Relaxed structures from a DFT study of interstitial Au in MoSi2 (P6222)

They can include metastable forms and reference structures, such as a clean host or a free molecule. Learned potentials proposed many of the starting structures, and made any amorphous part.

A periodic cell (AuMo24Si48, charge +1), relaxed in r2SCAN with forces of up to 0.19 eV/Å left:
73
Lattice="0 -7.9397 -6.5772 0 -7.9397 6.5772 -9.1679 0 -6.5772" pbc="T T T"
Au -9.165 -7.94 -12.064
Si -7.597 -8.541 -10.623
Si -7.962 -4.604 -8.762
Mo -8.007 -9.947 -8.719
Si -5.687 -8.576 -8.739
Si -8.058 -7.219 -8.694
Mo -5.699 -5.936 -8.741
Si -8.906 -14.217 -6.925
Mo -2.41 -8.016 -6.657
Si -6.783 -13.169 -6.573
Mo -9.165 -11.876 -6.577
Mo -4.585 -11.909 -6.558
Si -6.858 -10.609 -6.567
Si -4.618 -9.253 -6.595
Mo -6.882 -7.933 -6.571
Si -4.59 -6.656 -6.589
Si -6.871 -5.254 -6.57
Si -6.88 -2.622 -6.573
Mo -4.583 -3.97 -6.546
Si -5.63 -15.153 -4.401
Si -7.986 -11.265 -4.378
Mo -5.734 -9.92 -4.394
Si -3.541 -8.664 -4.396
Si -8.034 -8.597 -4.412
Si -5.724 -7.277 -4.398
Mo -3.466 -5.955 -4.391
Mo -8.025 -5.944 -4.394
Si -1.132 -4.677 -4.405
Si -5.78 -4.594 -4.389
Si -8.038 -3.262 -4.407
Si -3.391 -3.345 -4.39
Mo -5.704 -1.985 -4.392
Mo -7.914 -13.826 -4.309
Si -5.73 -12.536 -4.342
Si -3.443 -11.284 -4.344
Mo -1.261 -9.993 -4.311
Si -1.569 -7.334 -4.054
Si -7.996 -7.328 -2.276
Si -3.496 -15.237 -2.206
Mo -1.167 -13.881 -2.246
Si -3.433 -12.576 -2.159
Si -1.212 -11.276 -2.185
Si -5.742 -11.245 -2.159
Mo -8.008 -9.939 -2.245
Mo -3.474 -9.946 -2.164
Si -5.678 -8.584 -2.205
Si -3.485 -7.305 -2.164
Mo -5.694 -5.922 -2.231
Si -7.965 -4.588 -2.24
Si -3.443 -4.618 -2.192
Si -1.21 -3.354 -2.242
Si -5.73 -3.324 -2.193
Mo -3.478 -2.018 -2.232
Si -1.118 -8.659 -2.119
Mo -1.167 -5.934 -2.142
Si -0.27 -1.663 -0.348
Mo -6.757 -7.863 -0.081
Si -2.288 -13.256 0.004
Si -2.297 -10.626 0.008
Si -4.578 -9.225 -0.013
Si -0.001 -9.228 0.024
Mo -2.286 -7.946 0.006
Si -4.55 -6.626 -0.02
Si 0 -6.649 0.026
Si -2.31 -5.271 0.011
Mo -0.004 -4.004 -0.002
Si -2.389 -2.713 0.006
Mo -1.145 -9.932 2.183
Si -3.446 -8.602 2.18
Si -1.135 -7.282 2.164
Mo -3.439 -5.959 2.184
Si -1.184 -4.612 2.201
Si -1.179 -8.552 4.3

A periodic cell (AuMo24Si48, charge -1), relaxed in r2SCAN with forces of up to 0.24 eV/Å left:
73
Lattice="0 -7.9397 -6.5772 0 -7.9397 6.5772 -9.1679 0 -6.5772" pbc="T T T"
Au -9.104 -7.927 -12.069
Si -7.571 -8.526 -10.608
Mo -7.978 -9.94 -8.708
Si -5.664 -8.552 -8.745
Si -8.043 -7.211 -8.669
Mo -5.676 -5.918 -8.71
Si -7.957 -4.569 -8.728
Si -8.896 -14.201 -6.924
Mo -2.382 -7.994 -6.672
Mo -9.148 -11.865 -6.581
Mo -4.572 -11.909 -6.557
Si -6.838 -10.626 -6.56
Si -9.153 -9.211 -6.555
Si -4.597 -9.243 -6.597
Mo -6.865 -7.932 -6.562
Si -4.563 -6.653 -6.589
Si -6.852 -5.241 -6.563
Mo -9.159 -3.991 -6.574
Si -6.857 -2.613 -6.584
Si -6.754 -13.256 -6.516
Si -9.157 -6.646 -6.543
Mo -4.56 -3.957 -6.539
Si -5.689 -15.097 -4.473
Si -7.97 -11.263 -4.371
Mo -5.7 -9.914 -4.391
Si -8.021 -8.594 -4.41
Si -3.493 -8.648 -4.403
Si -5.693 -7.276 -4.403
Mo -8.007 -5.935 -4.394
Mo -3.436 -5.948 -4.404
Si -1.117 -4.655 -4.391
Si -5.763 -4.576 -4.392
Si -3.368 -3.334 -4.39
Si -8.016 -3.246 -4.4
Mo -5.685 -1.974 -4.384
Si -5.738 -12.535 -4.324
Si -3.426 -11.277 -4.348
Mo -1.222 -9.995 -4.303
Mo -7.939 -13.764 -4.178
Si -1.505 -7.284 -4.063
Mo -1.151 -13.875 -2.264
Mo -8.015 -9.95 -2.266
Si -7.993 -7.32 -2.288
Mo -5.659 -5.91 -2.262
Si -3.487 -15.218 -2.209
Si -3.414 -12.571 -2.159
Si -1.18 -11.271 -2.18
Si -5.726 -11.236 -2.158
Mo -3.435 -9.946 -2.177
Si -5.639 -8.598 -2.237
Si -3.451 -7.295 -2.17
Si -7.926 -4.587 -2.225
Si -3.428 -4.612 -2.19
Si -5.707 -3.317 -2.189
Si -1.193 -3.34 -2.238
Mo -3.462 -2.008 -2.232
Si -1.099 -8.647 -2.13
Mo -1.184 -5.926 -2.109
Si -0.245 -1.65 -0.345
Mo -6.697 -7.911 -0.217
Si -2.252 -13.249 0.001
Si -2.279 -10.617 0.005
Si -4.548 -9.218 -0.03
Mo -2.259 -7.944 0.01
Si -4.546 -6.646 -0.04
Si -2.31 -5.264 0.022
Si -2.375 -2.699 0.006
Mo -1.139 -9.918 2.175
Si -3.452 -8.58 2.172
Si -1.127 -7.273 2.166
Mo -3.448 -5.949 2.184
Si -1.175 -4.597 2.2
Si -1.16 -8.546 4.296

A periodic cell (AuMo24Si48, charge -1, atomic moments summing to 1.7 μB), relaxed in r2SCAN with forces of up to 0.17 eV/Å left:
73
Lattice="0 -7.9397 -6.5772 0 -7.9397 6.5772 -9.1679 0 -6.5772" pbc="T T T"
Au -9.14 -7.932 -12.055
Si -7.567 -8.558 -10.619
Si -7.946 -4.59 -8.75
Mo -7.999 -9.924 -8.679
Si -5.68 -8.572 -8.747
Si -8.047 -7.223 -8.695
Mo -5.682 -5.927 -8.74
Si -8.896 -14.206 -6.92
Mo -2.399 -7.997 -6.672
Si -6.761 -13.184 -6.56
Mo -9.154 -11.87 -6.565
Mo -4.567 -11.899 -6.562
Si -6.839 -10.608 -6.561
Si -4.599 -9.241 -6.601
Mo -6.87 -7.925 -6.563
Si -4.578 -6.652 -6.595
Si -6.852 -5.246 -6.57
Mo -9.145 -3.995 -6.575
Mo -4.56 -3.968 -6.558
Si -6.86 -2.613 -6.583
Si -9.157 -9.215 -6.547
Si -9.146 -6.646 -6.55
Si -5.626 -15.148 -4.417
Si -7.967 -11.264 -4.375
Mo -5.707 -9.915 -4.397
Si -3.514 -8.651 -4.408
Si -8.019 -8.588 -4.408
Si -5.705 -7.274 -4.401
Mo -3.465 -5.952 -4.415
Mo -8.007 -5.935 -4.401
Si -1.115 -4.671 -4.391
Si -5.76 -4.571 -4.399
Si -3.372 -3.345 -4.399
Si -8.014 -3.248 -4.393
Mo -5.65 -1.963 -4.436
Mo -7.906 -13.795 -4.276
Si -5.716 -12.532 -4.341
Si -3.421 -11.272 -4.345
Mo -1.232 -9.999 -4.288
Si -1.555 -7.313 -4.05
Mo -1.146 -13.871 -2.255
Mo -7.992 -9.937 -2.255
Si -7.989 -7.318 -2.275
Si -3.479 -15.222 -2.209
Si -3.409 -12.569 -2.165
Si -1.191 -11.273 -2.172
Si -5.726 -11.239 -2.163
Mo -3.451 -9.939 -2.166
Si -5.657 -8.584 -2.209
Si -3.459 -7.293 -2.167
Mo -5.67 -5.906 -2.238
Si -7.945 -4.577 -2.229
Si -3.427 -4.612 -2.194
Si -5.715 -3.304 -2.2
Si -1.192 -3.344 -2.233
Mo -3.465 -2.013 -2.235
Si -1.095 -8.643 -2.116
Mo -1.158 -5.934 -2.111
Si -0.237 -1.655 -0.343
Mo -6.725 -7.873 -0.112
Si -2.267 -13.253 -0.003
Si -2.278 -10.62 0.009
Si -4.548 -9.213 -0.022
Mo -2.261 -7.937 0.014
Si -4.534 -6.623 -0.025
Si -2.296 -5.255 0.017
Si -2.369 -2.687 0.013
Mo -1.133 -9.924 2.177
Si -3.429 -8.583 2.176
Si -1.116 -7.273 2.168
Mo -3.43 -5.944 2.178
Si -1.163 -4.597 2.203
Si -1.15 -8.545 4.302

A periodic cell (AuMo24Si48, charge -3), relaxed in r2SCAN with forces of up to 0.20 eV/Å left:
73
Lattice="0 -7.9397 -6.5772 0 -7.9397 6.5772 -9.1679 0 -6.5772" pbc="T T T"
Au -9.031 -7.996 -12.014
Si -7.519 -8.706 -10.524
Si -5.734 -8.619 -8.776
Si -8.056 -7.254 -8.675
Mo -5.688 -5.949 -8.734
Si -7.951 -4.581 -8.728
Mo -8.075 -9.894 -8.54
Si -8.937 -14.248 -6.88
Mo -2.365 -7.993 -6.665
Mo -4.577 -11.901 -6.558
Si -4.605 -9.227 -6.6
Si -4.572 -6.649 -6.601
Si -6.848 -5.255 -6.566
Mo -9.151 -3.981 -6.586
Mo -4.546 -4.014 -6.586
Si -6.853 -2.622 -6.624
Si -6.775 -13.259 -6.531
Mo -9.161 -11.916 -6.549
Si -6.843 -10.643 -6.529
Mo -6.874 -7.908 -6.523
Si -9.153 -6.622 -6.547
Mo -5.56 -1.93 -4.594
Si -5.698 -15.17 -4.481
Si -7.97 -11.284 -4.364
Mo -5.694 -9.919 -4.388
Si -8.027 -8.58 -4.4
Si -3.475 -8.644 -4.401
Si -5.681 -7.263 -4.404
Mo -3.426 -5.95 -4.407
Mo -8.018 -5.912 -4.383
Si -1.115 -4.663 -4.377
Si -5.757 -4.532 -4.414
Si -3.378 -3.331 -4.416
Si -7.982 -3.225 -4.37
Si -5.74 -12.56 -4.336
Si -3.425 -11.279 -4.35
Mo -1.208 -10.009 -4.27
Mo -7.944 -13.774 -4.179
Si -1.468 -7.257 -4.08
Mo -1.153 -13.885 -2.25
Mo -8.009 -9.947 -2.278
Si -5.635 -8.588 -2.251
Si -7.999 -7.299 -2.278
Mo -5.662 -5.886 -2.28
Si -3.506 -15.234 -2.215
Si -3.41 -12.592 -2.177
Si -5.723 -11.258 -2.17
Mo -3.43 -9.942 -2.179
Si -3.449 -7.277 -2.174
Si -7.93 -4.559 -2.199
Si -3.442 -4.596 -2.196
Si -5.743 -3.251 -2.227
Si -1.205 -3.336 -2.234
Mo -3.483 -2.001 -2.23
Si -1.187 -11.275 -2.149
Si -1.111 -8.619 -2.119
Mo -1.193 -5.907 -2.105
Si -0.249 -1.642 -0.362
Mo -6.682 -7.885 -0.236
Si -4.51 -9.183 -0.081
Si -2.257 -13.25 -0.002
Si -2.285 -10.633 0.009
Mo -2.254 -7.907 0.009
Si -4.549 -6.617 -0.041
Si -2.309 -5.246 0.025
Si -2.376 -2.679 0.018
Si -0.028 -9.183 0.064
Mo -1.149 -9.917 2.183
Si -3.435 -8.555 2.152
Si -1.127 -7.253 2.166
Mo -3.442 -5.936 2.179
Si -1.16 -4.59 2.212
Si -1.163 -8.536 4.289

A periodic cell (AuMo24Si48, charge -3, atomic moments summing to 1.7 μB), relaxed in r2SCAN with forces of up to 0.18 eV/Å left:
73
Lattice="0 -7.9397 -6.5772 0 -7.9397 6.5772 -9.1679 0 -6.5772" pbc="T T T"
Au -9.058 -8.007 -12.034
Si -7.536 -8.704 -10.537
Si -5.739 -8.626 -8.775
Si -8.057 -7.251 -8.683
Mo -5.693 -5.944 -8.744
Si -7.961 -4.579 -8.728
Mo -8.085 -9.893 -8.545
Si -8.924 -14.244 -6.884
Mo -2.366 -8.007 -6.664
Si -6.775 -13.212 -6.565
Mo -4.578 -11.904 -6.557
Si -4.598 -9.23 -6.604
Si -4.572 -6.647 -6.602
Si -6.86 -5.252 -6.564
Mo -4.554 -4.018 -6.585
Si -6.866 -2.629 -6.633
Mo -9.159 -11.912 -6.539
Si -6.843 -10.63 -6.534
Mo -6.871 -7.908 -6.531
Si -9.151 -6.622 -6.541
Mo -5.569 -1.931 -4.597
Si -5.666 -15.19 -4.44
Si -7.955 -11.282 -4.372
Mo -5.675 -9.923 -4.406
Si -3.48 -8.651 -4.403
Si -8.012 -8.565 -4.41
Si -5.684 -7.261 -4.403
Mo -3.424 -5.952 -4.403
Mo -7.999 -5.925 -4.373
Si -1.117 -4.666 -4.38
Si -5.755 -4.54 -4.412
Si -3.377 -3.333 -4.414
Si -7.98 -3.229 -4.369
Si -5.725 -12.557 -4.338
Si -3.427 -11.273 -4.35
Mo -1.226 -9.993 -4.268
Mo -7.92 -13.8 -4.232
Si -1.486 -7.289 -4.069
Mo -7.996 -9.886 -2.326
Si -8.002 -7.297 -2.277
Mo -5.658 -5.88 -2.266
Si -3.499 -15.24 -2.213
Mo -1.156 -13.876 -2.246
Si -3.414 -12.587 -2.177
Si -5.731 -11.252 -2.178
Si -1.197 -11.274 -2.152
Mo -3.443 -9.937 -2.166
Si -5.646 -8.573 -2.246
Si -3.456 -7.276 -2.171
Si -7.941 -4.557 -2.208
Si -3.436 -4.593 -2.195
Si -5.74 -3.252 -2.229
Si -1.18 -3.328 -2.225
Mo -3.485 -2.002 -2.232
Si -1.113 -8.62 -2.104
Mo -1.179 -5.902 -2.119
Si -0.215 -1.681 -0.383
Mo -6.703 -7.854 -0.187
Si -4.524 -9.182 -0.074
Si -2.265 -13.255 -0.002
Si -2.289 -10.636 0.011
Mo -2.261 -7.906 0.012
Si -4.542 -6.601 -0.03
Si -2.31 -5.245 0.025
Si -2.356 -2.693 0.013
Si -0.026 -9.187 0.068
Mo -0.039 -4.008 0.066
Mo -1.152 -9.917 2.181
Si -3.427 -8.565 2.16
Si -1.126 -7.255 2.168
Mo -3.435 -5.943 2.183
Si -1.168 -4.6 2.22
Si -1.127 -8.538 4.295

A periodic cell (AuMo24Si48, charge -2, atomic moments summing to 0.9 μB), relaxed in r2SCAN with forces of up to 0.18 eV/Å left:
73
Lattice="0 -7.9397 -6.5772 0 -7.9397 6.5772 -9.1679 0 -6.5772" pbc="T T T"
Au -9.059 -7.993 -12.018
Si -7.525 -8.704 -10.542
Si -5.736 -8.624 -8.775
Si -8.056 -7.257 -8.692
Mo -5.686 -5.951 -8.749
Si -7.945 -4.599 -8.748
Mo -8.083 -9.893 -8.549
Si -8.931 -14.242 -6.881
Mo -2.374 -8 -6.66
Si -6.776 -13.204 -6.571
Mo -4.573 -11.896 -6.56
Si -4.606 -9.227 -6.601
Si -9.147 -6.623 -6.55
Si -4.576 -6.648 -6.601
Si -6.849 -5.26 -6.57
Mo -9.146 -3.987 -6.584
Mo -4.549 -4.018 -6.591
Si -6.853 -2.622 -6.616
Mo -9.161 -11.909 -6.542
Si -6.844 -10.624 -6.533
Mo -6.873 -7.907 -6.53
Mo -5.56 -1.934 -4.589
Si -5.649 -15.189 -4.433
Si -7.965 -11.283 -4.37
Mo -5.7 -9.917 -4.388
Si -8.022 -8.579 -4.399
Si -3.492 -8.65 -4.4
Si -5.69 -7.26 -4.401
Mo -8.016 -5.914 -4.384
Mo -3.435 -5.949 -4.397
Si -1.115 -4.673 -4.384
Si -5.756 -4.539 -4.412
Si -3.377 -3.334 -4.416
Si -7.983 -3.229 -4.375
Mo -7.912 -13.803 -4.252
Si -5.722 -12.553 -4.345
Si -3.425 -11.275 -4.347
Mo -1.224 -10.003 -4.276
Si -1.5 -7.29 -4.071
Mo -7.995 -9.942 -2.27
Si -7.997 -7.3 -2.267
Mo -5.67 -5.885 -2.263
Si -3.498 -15.237 -2.214
Mo -1.152 -13.883 -2.248
Si -3.407 -12.588 -2.177
Si -5.724 -11.259 -2.171
Si -1.194 -11.273 -2.152
Mo -3.444 -9.939 -2.169
Si -5.651 -8.575 -2.229
Si -3.46 -7.279 -2.17
Si -7.945 -4.554 -2.209
Si -3.439 -4.594 -2.197
Si -5.745 -3.251 -2.229
Si -1.201 -3.338 -2.237
Mo -3.481 -2.002 -2.231
Si -1.114 -8.625 -2.109
Mo -1.174 -5.908 -2.121
Si -0.246 -1.649 -0.361
Mo -6.706 -7.852 -0.161
Si -4.52 -9.182 -0.069
Si -2.265 -13.253 -0.001
Si -2.284 -10.634 0.01
Mo -2.259 -7.904 0.009
Si -4.54 -6.6 -0.029
Si -2.299 -5.245 0.018
Si -2.373 -2.68 0.017
Si -0.025 -9.188 0.066
Mo -1.145 -9.92 2.185
Si -3.422 -8.563 2.158
Si -1.123 -7.255 2.166
Mo -3.43 -5.934 2.18
Si -1.156 -4.593 2.21
Si -1.157 -8.536 4.293

A periodic cell (AuMo24Si48, atomic moments summing to 0.9 μB), relaxed in r2SCAN with forces of up to 0.15 eV/Å left:
73
Lattice="0 -7.9397 -6.5772 0 -7.9397 6.5772 -9.1679 0 -6.5772" pbc="T T T"
Au -9.167 -7.938 -12.074
Si -7.604 -8.544 -10.624
Si -7.965 -4.597 -8.754
Mo -8.001 -9.946 -8.711
Si -5.686 -8.572 -8.742
Si -8.057 -7.216 -8.693
Mo -5.701 -5.931 -8.741
Si -8.914 -14.202 -6.926
Mo -2.424 -8.002 -6.668
Si -6.78 -13.179 -6.568
Mo -9.155 -11.862 -6.558
Mo -4.585 -11.908 -6.56
Si -6.854 -10.61 -6.563
Si -4.616 -9.247 -6.6
Mo -6.888 -7.936 -6.567
Si -4.591 -6.657 -6.594
Si -6.874 -5.256 -6.57
Si -6.882 -2.618 -6.579
Mo -4.583 -3.971 -6.546
Si -5.645 -15.147 -4.412
Si -7.982 -11.266 -4.379
Mo -5.718 -9.922 -4.394
Si -3.527 -8.671 -4.409
Si -8.03 -8.598 -4.406
Si -5.719 -7.281 -4.399
Mo -3.466 -5.955 -4.392
Mo -8.017 -5.948 -4.396
Si -1.136 -4.674 -4.4
Si -5.779 -4.594 -4.392
Si -8.034 -3.265 -4.402
Si -3.39 -3.345 -4.393
Mo -5.704 -1.984 -4.394
Mo -7.927 -13.814 -4.293
Si -5.732 -12.539 -4.34
Si -3.44 -11.281 -4.342
Mo -1.246 -10.004 -4.299
Si -1.565 -7.334 -4.051
Mo -1.161 -13.881 -2.27
Mo -8.01 -9.942 -2.265
Si -8.01 -7.329 -2.273
Si -3.495 -15.23 -2.209
Si -3.427 -12.576 -2.163
Si -1.208 -11.284 -2.177
Si -5.746 -11.245 -2.162
Mo -3.473 -9.95 -2.165
Si -5.679 -8.591 -2.208
Si -3.486 -7.31 -2.166
Mo -5.691 -5.92 -2.237
Si -7.967 -4.592 -2.235
Si -3.443 -4.618 -2.191
Si -5.73 -3.324 -2.191
Si -1.208 -3.35 -2.236
Mo -3.482 -2.02 -2.238
Si -1.119 -8.664 -2.116
Mo -1.174 -5.936 -2.134
Si -0.26 -1.675 -0.347
Mo -6.746 -7.877 -0.093
Si -2.285 -13.262 -0.003
Si -2.293 -10.624 0.008
Si -4.577 -9.223 -0.016
Si 0 -9.221 0.03
Mo -2.281 -7.943 0.01
Si -0.001 -6.656 0.03
Si -4.553 -6.631 -0.024
Si -2.316 -5.268 0.015
Mo -0.012 -4.016 0.015
Si -2.391 -2.701 0.009
Mo -1.153 -9.929 2.183
Si -3.451 -8.596 2.179
Si -1.14 -7.282 2.169
Mo -3.458 -5.958 2.182
Si -1.187 -4.612 2.199
Si -1.165 -8.552 4.304

A periodic cell (AuMo24Si48, atomic moments summing to 0.8 μB), relaxed in r2SCAN with forces of up to 0.19 eV/Å left:
73
Lattice="0 -7.9397 -6.5772 0 -7.9397 6.5772 -9.1679 0 -6.5772" pbc="T T T"
Si -8.097 -8.565 -10.908
Si -8.466 -4.607 -9.107
Mo -8.032 -9.922 -8.751
Si -5.705 -8.592 -8.765
Mo -5.632 -6.052 -8.841
Si -8.023 -7.236 -8.749
Au -6.892 -3.977 -7.68
Si -6.905 -13.21 -6.597
Mo -4.607 -11.932 -6.573
Si -6.879 -10.633 -6.598
Si -4.594 -9.244 -6.588
Mo -6.891 -7.967 -6.554
Mo -2.307 -7.949 -6.576
Si -4.493 -6.674 -6.585
Si -9.165 -6.601 -6.571
Mo -4.475 -4.04 -6.474
Si -6.644 -5.629 -6.224
Si -7.144 -2.329 -6.222
Mo -8.059 -13.92 -4.465
Mo -5.732 -9.923 -4.471
Si -5.691 -15.258 -4.384
Si -5.78 -12.632 -4.445
Si -3.424 -11.286 -4.402
Si -8.005 -11.209 -4.447
Si -8.094 -8.583 -4.385
Si -3.447 -8.595 -4.369
Si -1.169 -7.307 -4.371
Si -1.195 -4.616 -4.402
Si -3.402 -3.327 -4.359
Mo -1.198 -9.905 -4.349
Si -5.686 -7.337 -4.333
Mo -8.055 -5.978 -4.322
Mo -3.417 -5.994 -4.349
Si -5.7 -4.6 -4.294
Si -8.084 -3.361 -4.293
Mo -5.729 -1.982 -4.324
Si -5.316 -11.294 -2.533
Mo -8.159 -9.85 -2.265
Si -3.462 -15.266 -2.219
Mo -1.167 -13.902 -2.171
Si -3.348 -12.635 -2.159
Si -1.177 -11.257 -2.168
Mo -3.402 -9.942 -2.161
Si -5.765 -8.668 -2.173
Si -1.105 -8.572 -2.175
Si -8.083 -7.311 -2.188
Si -3.514 -7.332 -2.174
Mo -5.756 -5.981 -2.176
Mo -1.209 -5.963 -2.167
Si -8.015 -4.633 -2.154
Si -3.442 -4.647 -2.167
Si -5.774 -3.331 -2.156
Si -1.271 -3.268 -2.161
Mo -3.456 -2.003 -2.175
Si -0.019 -14.596 -0.009
Si -2.283 -13.228 0.029
Mo -0.009 -11.909 0.006
Si -2.285 -10.63 0.02
Si -4.616 -9.299 0.004
Si -0.031 -9.228 -0.001
Mo -6.891 -7.931 0.024
Mo -2.306 -7.946 0.001
Si -4.584 -6.67 0.001
Si -2.328 -5.272 0.02
Si -2.333 -2.675 0.029
Si -0.124 -1.286 -0.012
Mo -0.138 -3.922 0.104
Mo -1.19 -9.912 2.172
Si -3.457 -8.616 2.179
Si -1.159 -7.283 2.178
Mo -3.43 -5.987 2.175
Si -1.215 -4.632 2.22
Si -1.159 -8.576 4.358

A periodic cell (AuMo24Si48, charge -1), relaxed in r2SCAN with forces of up to 0.19 eV/Å left:
73
Lattice="0 -7.9397 -6.5772 0 -7.9397 6.5772 -9.1679 0 -6.5772" pbc="T T T"
Si -8.078 -8.574 -10.985
Si -6.142 -8.552 -9.11
Mo -8.055 -9.928 -8.775
Mo -5.843 -5.894 -8.828
Si -8.025 -4.605 -8.811
Si -8.123 -7.235 -8.746
Au -4.599 -8.008 -7.617
Si -6.876 -13.18 -6.592
Si -6.832 -10.572 -6.554
Si -6.999 -5.236 -6.584
Mo -4.595 -3.943 -6.559
Si -6.901 -2.671 -6.579
Mo -2.187 -8.002 -6.467
Mo -7.007 -7.882 -6.473
Si -4.465 -9.72 -6.17
Si -4.853 -6.289 -6.235
Si -5.721 -15.131 -4.457
Mo -8.044 -13.873 -4.418
Si -5.753 -12.491 -4.41
Si -3.486 -11.252 -4.373
Si -8.01 -11.227 -4.398
Mo -1.13 -9.958 -4.351
Si -1.108 -7.296 -4.368
Mo -8.082 -5.919 -4.357
Si -1.143 -4.633 -4.41
Si -8.055 -3.327 -4.376
Si -3.378 -3.342 -4.4
Mo -5.756 -2.002 -4.444
Si -8.09 -8.577 -4.339
Si -3.465 -8.567 -4.313
Si -5.777 -7.311 -4.289
Mo -3.421 -5.932 -4.336
Si -5.799 -4.594 -4.339
Mo -5.779 -9.836 -4.18
Si -3.069 -15.263 -2.515
Mo -3.314 -2.055 -2.301
Mo -1.144 -13.895 -2.196
Si -3.457 -12.594 -2.176
Si -5.802 -11.265 -2.164
Si -1.221 -11.282 -2.189
Mo -8.081 -9.933 -2.151
Mo -3.443 -9.924 -2.156
Si -1.144 -8.611 -2.175
Si -8.054 -7.275 -2.171
Si -3.468 -7.286 -2.172
Mo -5.774 -5.962 -2.207
Mo -1.128 -5.973 -2.203
Si -7.983 -4.6 -2.185
Si -3.364 -4.628 -2.232
Si -5.736 -3.273 -2.197
Si -1.145 -3.335 -2.223
Si -5.735 -8.548 -2.127
Mo -4.493 -4.074 -0.173
Si -0.001 -14.598 0.01
Si -2.319 -13.267 -0.005
Mo 0 -11.912 -0.022
Si -2.272 -10.634 -0.008
Si -4.608 -9.219 -0.021
Si -0.013 -9.225 0.013
Mo -6.887 -7.931 0.013
Mo -2.304 -7.935 0.011
Si -4.572 -6.654 -0.045
Si -0.035 -6.628 0.019
Si -2.276 -5.276 -0.032
Mo -0.005 -3.982 -0.002
Si -2.247 -2.722 -0.009
Si -0.011 -1.318 0.026
Mo -1.116 -9.947 2.146
Si -3.472 -8.654 2.124
Mo -3.449 -5.915 2.148
Si -1.116 -7.307 2.175
Si -1.175 -4.605 2.184
Si -1.077 -8.659 4.409

A periodic cell (AuMo24Si48, charge -1, atomic moments summing to 1.7 μB), relaxed in r2SCAN with forces of up to 0.12 eV/Å left:
73
Lattice="0 -7.9397 -6.5772 0 -7.9397 6.5772 -9.1679 0 -6.5772" pbc="T T T"
Si -8.071 -8.572 -10.986
Si -6.166 -8.563 -9.118
Mo -8.078 -9.924 -8.756
Mo -5.855 -5.872 -8.846
Si -8.029 -4.6 -8.805
Si -8.135 -7.228 -8.741
Au -4.6 -7.962 -7.665
Si -9.16 -14.591 -6.565
Si -6.892 -13.183 -6.59
Si -6.856 -10.557 -6.567
Si -6.995 -5.245 -6.593
Mo -4.594 -3.951 -6.561
Si -6.897 -2.679 -6.591
Si -9.165 -1.309 -6.553
Mo -2.183 -7.999 -6.472
Mo -7.018 -7.878 -6.474
Si -4.364 -9.632 -6.209
Si -4.843 -6.291 -6.229
Si -5.713 -15.157 -4.458
Mo -5.764 -2.003 -4.473
Mo -8.06 -13.87 -4.413
Si -5.782 -12.526 -4.403
Si -3.415 -11.285 -4.35
Si -8.021 -11.237 -4.4
Mo -1.122 -9.955 -4.351
Si -8.089 -8.587 -4.351
Si -1.108 -7.289 -4.365
Mo -8.081 -5.924 -4.355
Si -1.156 -4.633 -4.403
Si -8.045 -3.327 -4.375
Si -3.395 -3.339 -4.39
Mo -5.764 -9.886 -4.275
Si -3.429 -8.558 -4.301
Si -5.785 -7.319 -4.298
Mo -3.429 -5.936 -4.327
Si -5.803 -4.587 -4.337
Si -3.036 -15.248 -2.529
Mo -3.33 -2.071 -2.277
Mo -1.114 -13.902 -2.168
Si -3.465 -12.62 -2.18
Si -5.793 -11.266 -2.19
Si -1.221 -11.29 -2.181
Mo -8.059 -9.927 -2.164
Mo -3.455 -9.938 -2.176
Si -5.729 -8.58 -2.153
Si -1.145 -8.608 -2.174
Si -8.054 -7.277 -2.173
Si -3.478 -7.291 -2.164
Mo -5.753 -5.956 -2.193
Mo -1.149 -5.968 -2.186
Si -7.979 -4.594 -2.182
Si -3.399 -4.619 -2.199
Si -5.732 -3.26 -2.179
Si -1.161 -3.344 -2.222
Mo -4.542 -4.023 -0.053
Si -2.32 -13.261 0.001
Mo -0.007 -11.904 -0.007
Si -2.284 -10.63 -0.004
Si -4.609 -9.226 -0.026
Si -0.026 -9.232 0.016
Mo -2.311 -7.952 0.002
Mo -6.884 -7.928 0.001
Si -4.58 -6.659 -0.036
Si -0.037 -6.633 0.022
Si -2.289 -5.265 -0.023
Mo -0.005 -3.976 0
Si -2.208 -2.706 -0.014
Si -3.484 -8.648 2.129
Mo -3.44 -5.94 2.104
Mo -1.127 -9.948 2.164
Si -1.128 -7.307 2.172
Si -1.159 -4.613 2.198
Si -1.067 -8.657 4.413
